Crystal  Space group  Functional  Bulk modulus B<sub>0</sub> [GPa]  observed
Nb2S9  P-1  r2SCAN+rVV10  22  -
L21 ScCu<sub>2</sub>Ga  -  r2SCAN meta-GGA  119  -
Np2PON  P3m1  r2SCAN meta-GGA  138  -
Hf6NiP2  P-62m  r2SCAN meta-GGA  151  -
C<sub>8</sub>H<sub>14</sub>N<sub>4</sub>O<sub>4</sub>S<sub>2</sub>Zn  C2/c  r2SCAN+rVV10  16  -
Pd6AgBi  P4/mmm  r2SCAN meta-GGA  152  -
Nb<sub>4</sub>C<sub>2</sub>BiS  P-6m2  r2SCAN meta-GGA  165  -
KGdPdO<sub>3</sub>  C2/m  r2SCAN meta-GGA  86  -
ZnS<sub>2</sub>O<sub>6</sub>F<sub>2</sub>  P-3  r2SCAN+rVV10  24  -
VW<sub>6</sub>Mo<sub>5</sub>  Immm  r2SCAN meta-GGA  291  -
Cu<sub>2</sub>MnAl Heusler alloy  -  r2SCAN meta-GGA  131  bulk modulus 109.9 GPa (300 K, from the elastic constants measured by Michelutti et al.)
Ca<sub>2</sub>ZnSbN  P4/mmm  r2SCAN meta-GGA  70  -
Cs<sub>4</sub>FeO<sub>4</sub>  P2<sub>1</sub>/c  r2SCAN+U  24  -
BiGeTe3  C2/m  r2SCAN+rVV10  31  -
Y<sub>2</sub>Rh<sub>2</sub>Bi  P4/mbm  r2SCAN meta-GGA  103  -
Sc<sub>4</sub>RhPd<sub>2</sub>  R-3m  r2SCAN meta-GGA  101  -